First-principles data

Within DFT (LDA), Zn2SeTe (P3m1) is found to have an elastic stiffness coefficient c13 of 34.65 GPa, an elastic stiffness coefficient c33 of 111.9 GPa and an elastic stiffness coefficient c44 of 19.30 GPa.
W₂Mo₂Se₇Te (P3m1) was studied in GFN1-xTB (tight binding), where its elastic stiffness coefficient c13 equals 13.76 GPa, its elastic stiffness coefficient c33 equals 90.63 GPa, its elastic stiffness coefficient c44 equals 15.89 GPa and its Poisson's ratio (Hill) equals 0.221.
NbTiN₂ (P4/mmm) (on the lattice of HfTiN2) was studied in DFT-r2SCAN, where its elastic stiffness coefficient c13 equals 114.8 GPa, its elastic stiffness coefficient c33 equals 524.6 GPa, its elastic stiffness coefficient c44 equals 124.8 GPa, its Poisson's ratio (Hill) equals 0.252, its polycrystalline longitudinal elastic wave velocity v_l equals 8.261 km/s and its v_t (polycrystal) equals 4.756 km/s.
WP (P6̄m2) was studied in DFT-r2SCAN, where its elastic stiffness coefficient c13 equals 173.8 GPa, its elastic stiffness coefficient c33 equals 557.0 GPa, its elastic stiffness coefficient c44 equals 186.4 GPa, its Poisson's ratio (Hill) equals 0.244, its polycrystalline longitudinal elastic wave velocity v_l equals 6.129 km/s and its v_t (polycrystal) equals 3.566 km/s.
TiSiC₂ (P3m1) was studied in DFT-PBEsol, where its elastic stiffness coefficient c13 equals 115.3 GPa, its elastic stiffness coefficient c33 equals 331.6 GPa, its elastic stiffness coefficient c44 equals 43.02 GPa, its Poisson's ratio (Hill) equals 0.325, its polycrystalline longitudinal elastic wave velocity v_l equals 9.009 km/s and its v_t (polycrystal) equals 4.587 km/s.
ordered Nb₀.₅Ta₀.₅C (P4/mmm) was studied in DFT-r2SCAN, where its elastic stiffness coefficient c13 equals 138.6 GPa, its elastic stiffness coefficient c33 equals 701.7 GPa, its elastic stiffness coefficient c44 equals 184.9 GPa, its Poisson's ratio (Hill) equals 0.219, its polycrystalline longitudinal elastic wave velocity v_l equals 7.528 km/s and its v_t (polycrystal) equals 4.517 km/s.
Within PBE+D3(BJ), ordered In₀.₂₅Ga₀.₇₅S (P3m1) is found to have an elastic stiffness coefficient c13 of 11.73 GPa, an elastic stiffness coefficient c33 of 38.11 GPa, an elastic stiffness coefficient c44 of 10.93 GPa and a Poisson's ratio (Hill) of 0.246.
Within rVV10, Ba₂TiRuO₆ (P4/mmm) is found to have an elastic stiffness coefficient c13 of 103.0 GPa, an elastic stiffness coefficient c33 of 289.7 GPa, an elastic stiffness coefficient c44 of 102.0 GPa, a Poisson's ratio (Hill) of 0.255, a polycrystalline longitudinal elastic wave velocity v_l of 6.637 km/s and a v_t (polycrystal) of 3.804 km/s.
PbSnO₂ (P4/nmm) was studied in vdW-DF-C09, where its elastic stiffness coefficient c13 equals 17.57 GPa, its elastic stiffness coefficient c33 equals 26.50 GPa, its elastic stiffness coefficient c44 equals 20.24 GPa and its Poisson's ratio (Hill) equals 0.284.
PbWO4 (I41/amd) was studied in DFT-r2SCAN, where its elastic stiffness coefficient c13 equals 51.53 GPa, its elastic stiffness coefficient c33 equals 141.7 GPa, its elastic stiffness coefficient c44 equals 14.58 GPa, its Poisson's ratio (Hill) equals 0.392, its polycrystalline longitudinal elastic wave velocity v_l equals 3.578 km/s and its v_t (polycrystal) equals 1.506 km/s.
hexagonal close-packed Al was studied in DFT-PBE, where its elastic stiffness coefficient c13 equals 53.95 GPa, its elastic stiffness coefficient c33 equals 112.9 GPa and its elastic stiffness coefficient c44 equals 12.16 GPa.
bct Sn (I4/mmm) was studied in DFT (LDA), where its elastic stiffness coefficient c13 equals 52.75 GPa, its elastic stiffness coefficient c33 equals 82.47 GPa, its elastic stiffness coefficient c44 equals 8.65 GPa, its Poisson's ratio (Hill) equals 0.401, its polycrystalline longitudinal elastic wave velocity v_l equals 3.068 km/s and its v_t (polycrystal) equals 1.245 km/s. In the lab, Sn (I41/amd) shows a Poisson's ratio of 0.33 (293 K, annealed), a longitudinal speed of sound of 3.32 km/s (polycrystal, 295 K) and a transverse speed of sound of 1.67 km/s (298 K).
Ga₂Al₃P₄As (R3m) was studied in DFT-PBEsol, where its elastic stiffness coefficient c13 equals 42.49 GPa, its elastic stiffness coefficient c33 equals 163.4 GPa, its elastic stiffness coefficient c44 equals 41.01 GPa, its Poisson's ratio (Hill) equals 0.262, its Vickers hardness (empirical model) equals 7.056 GPa and its polycrystalline longitudinal elastic wave velocity v_l equals 6.582 km/s.
Within DFT-PBEsol, Al₅PAs₃Sb (R3m) is found to have an elastic stiffness coefficient c13 of 37.00 GPa, an elastic stiffness coefficient c33 of 137.4 GPa, an elastic stiffness coefficient c44 of 32.81 GPa, a Poisson's ratio (Hill) of 0.270, a Vickers hardness (empirical model) of 5.697 GPa and a polycrystalline longitudinal elastic wave velocity v_l of 5.756 km/s.
Within PBE+D3(BJ), ordered AlSe₀.₇₅S₀.₂₅ (P3m1) is found to have an elastic stiffness coefficient c13 of 9.49 GPa, an elastic stiffness coefficient c33 of 36.99 GPa and an elastic stiffness coefficient c44 of 8.48 GPa.
ordered Hf₀.₅Ti₀.₅N (P4/mmm) was studied in DFT-PBE, where its elastic stiffness coefficient c13 equals 119.4 GPa, its elastic stiffness coefficient c33 equals 571.3 GPa, its elastic stiffness coefficient c44 equals 139.3 GPa, its Poisson's ratio (Hill) equals 0.238, its polycrystalline longitudinal elastic wave velocity v_l equals 7.071 km/s and its v_t (polycrystal) equals 4.147 km/s.